Computed values

r²SCAN+D3(BJ) run on trigonal LaSnTe3 (space group P-31m) finished: calculated smallest direct gap = 0.775 eV
DFT-LDA run on BeTe (space group F-43m), -1.2% uniaxial strain along [110] finished: calculated smallest direct gap = 3.436 eV; vs measured: unstrained BeTe (zinc blende, F-43m): smallest direct gap 4.1 eV (300 K, optical reflection)
DD-r²SCANH run on orthorhombic C4H12CdI2N4O4 (space group Fdd2) finished: calculated smallest direct gap = 6.545 eV
HLE16 run on ZrPtS3Se (space group Pm) finished: calculated smallest direct gap = 1.045 eV
MN15 run on post-perovskite magnesium metagermanate (space group Cmcm), +0.5% biaxial strain in the (001) plane finished: calculated smallest direct gap = 7.027 eV; vs measured: unstrained MgGeO3 (Pbca): optical gap 5.68 eV (polycrystal, 295 K, diffuse reflectance)
GW (G0W0 from HSE06) run on Cd5MgSTe5 (space group Pmm2) finished: calculated smallest direct gap = 2.021 eV, median energy of the optical transitions = 5.670 eV
r2SCAN meta-GGA run on orthorhombic hafnium orthosilicate (space group Cmmm) finished: calculated smallest direct gap = 2.458 eV
HSE06 hybrid DFT run on tetragonal SrCuSeF (space group P4/nmm), -0.75% biaxial strain in the (001) plane finished: calculated smallest direct gap = 2.538 eV, median energy of the optical transitions = 7.144 eV; vs measured: SrCuSeF (P4/nmm): band gap 2.8 eV (film, UV-vis-NIR optical transmission)
RS-DDH run on AsSe2 (space group C2/m) finished: calculated smallest direct gap = 1.413 eV
HSE06 hybrid DFT run on PdGa2F8 (space group C2/m), at 1 GPa finished: calculated smallest direct gap = 2.847 eV
HSE06 hybrid DFT run on rhombohedral cadmium(II) sulfide (space group R3m), at 4.5 GPa finished: calculated smallest direct gap = 2.315 eV, hole mass (harmonic mean over directions) = 0.398 m_e; vs measured: CdS (greenockite, P63mc) at ambient pressure: band gap 2.4 eV; CdS (wurtzite, zincblende) at ambient pressure: hole mass 0.8 m_e (300 K)
r²SCAN+D3(BJ) run on orthorhombic LiC2N3 (space group Cmcm) finished: calculated smallest direct gap = 4.537 eV